DFT results

Formula, Symmetry, expt., Functional, Result
SrCaTiFeO6, F-43m, -, PBE, formation enthalpy -2.5 eV/atom
Ti₂WNbO₈, Pm, -, LDA, density of electronic states g(E) within roughly 0.4 eV on either side of the Fermi level 0.414 states/eV per atom
Sr₂BaPAs, P4mm, -, HSE06, theoretical electronic band gap 1.8 eV
zirconium nitride, F4̄3m, ZrN (Fm-3m): volume 11.99 Å³/atom (diffraction), PW91, cell volume per atom 15 Å³ per atom
Sn₂Ge₂SSe₃, Pm, -, rev-vdW-DF2, formation enthalpy -0.4 eV/atom
SnTaScAs, Pmmn, -, LDA, theoretical electronic band gap 0.0 eV
antifluorite silver telluride, -, Ag2Te (P21/c): band gap 0.06 eV, PBEsol+SOC, theoretical electronic band gap 0.0 eV
SnGeSSe₃, P3m1, -, r2SCAN+D3(BJ), unit-cell parameter a 3.668 Å; lattice parameter c 12.24 Å; density 5.360 g/cm^3; average nearest-neighbor distance ⟨dNN⟩ 2.592 Å